formula & symmetry & case & functional & remark & result & experimental value \\
\hline
Au3Ag4 & Immm, #71 & - & TM & doubtful: it includes the strain energy of another functional's geometry & heat of formation -0.05 eV/atom & - \\
Y4AuZn & P4/mmm & -1.2% biaxial strain in the (001) plane & MACE-MPA-0 (machine-learned potential) & - & average volume per atom 26.6 Å³/atom & - \\
Ni3PdInBi & P-6m2, #187 & - & hybrid DFT (HSE06) & - & near-Fermi-level density of states (DOS, window half-width ≈ 0.2 eV) 0.490 states/eV per atom & - \\
In5GaAs3Sb3 & Pmm2 & +0.75% biaxial strain in the (100) plane & DFT (r2SCAN) & doubtful & optical extinction coefficient at a wavelength of 589 nm 1.259 & - \\
AuAg & Pm-3m, #221 & - & HSEsol & - & computed energy gap 0.00 eV & - \\
MnNi6 & C2/m & - & SevenNet-l3i5 (machine-learned potential) & - & heat of formation -0.03 eV/atom & - \\
In2Ga2AlSb5 & C2, #5 & - & PET-OMat-S+D3(BJ) (machine-learned potential) & - & average volume per atom 31.2 Å³/atom & - \\
FeNi5As & P4/mmm & - & PET-OMat-S (machine-learned potential) & - & B0 171 GPa & - \\
Sr3VN3 & Cmcm, #63 & - & vdW-DF2 & - & average volume per atom 19.8 Å³/atom & - \\
PbHfSiO5 & C2/c & +1.5% biaxial strain in the (100) plane, other dimensions held & hybrid DFT (HSE06) & - & computed energy gap 4.69 eV & - \\
Ba4Pd4Li3AgZn4 & R3m, #160 & - & DFT (r2SCAN) & - & elastic stiffness c33 54.70 GPa; elastic stiffness c44 10.61 GPa; ν (Hill average) 0.336; longitudinal sound velocity vl (polycrystalline) 3.261 km s⁻¹; transverse sound velocity vt of the polycrystalline aggregate 1.619 km s⁻¹; ΘD (elastic) 186.1 K & - \\
delta-GaSe & P63mc, #186 & +3.6% shear strain between [11-20] and [0001] & HSE06+D3 & - & computed minimum vertical band gap 1.910 eV; strain energy per atom 0.097 meV atom⁻¹; shearing stress 0.189 GPa & GaSe (P63mc): band gap 3.0 eV (film, 2 layers, 77 K, scanning tunnelling spectroscopy) \\
TiGeO4 & I41/amd, #141 & - & PET-OMat-S+D3(BJ) (machine-learned potential) & - & GH 70.17 GPa; E_Hill 189.3 GPa; elastic stiffness c11 325.1 GPa; elastic stiffness c12 135.6 GPa; elastic stiffness c13 151.0 GPa; elastic stiffness c33 360.1 GPa & - \\
CaAuBi & P63/mmc, #194 & - & r²SCAN+SOC & - & heat of formation -0.70 eV/atom & - \\
HfSi & F-43m, #216 & - & DFT (r2SCAN) & - & heat of formation 0.47 eV/atom & HfSi (Pnma): formation enthalpy -34 kcal/mol (298 K, listed as formation energy) \\
C2Br3N & P21/c, #14 & at 1.5 GPa & rVV10 & - & average volume per atom 22.5 Å³/atom & - \\
Al2SSe2 & Cc & +1% uniaxial strain along [001] & DD-RSH-CAM & - & computed energy gap 4.15 eV & - \\
Ag2ZnAsSeS3 & Cc, #9 & - & DFT (r2SCAN) & - & average volume per atom 23.1 Å³/atom & - \\
phi-AgIn2 & I4/mcm & +0.5% uniaxial strain along [110] & MACE-MPA-0 (machine-learned potential) & - & average volume per atom 23.3 Å³/atom & unstrained AgIn2 (I4/mcm): volume 22.17 Å³/atom (diffraction) \\
Sc2Ni9Ga & P4/mmm, #123 & +2.4% biaxial strain in the (001) plane & hybrid DFT (HSE06) & - & computed energy gap 0.00 eV & - \\
ordered Zr0.5Hf0.5N & P3m1, #156 & - & WC & - & near-Fermi-level density of states (DOS, window half-width ≈ 0.4 eV) 0.302 states/eV per atom & - \\
Sn2Cd3S2Se3 & R3m, #160 & - & AM05 & - & near-Fermi-level density of states (DOS, window half-width ≈ 0.2 eV) 0.066 states/eV per atom & - \\
Pd2InTe & P-6m2 & - & DFT (r2SCAN) & - & average volume per atom 20.7 Å³/atom & - \\
BeHg3STe3 & Pmm2 & - & DFT (r2SCAN) & - & near-Fermi-level density of states (DOS, window half-width ≈ 0.2 eV) 0.019 states/eV per atom & - \\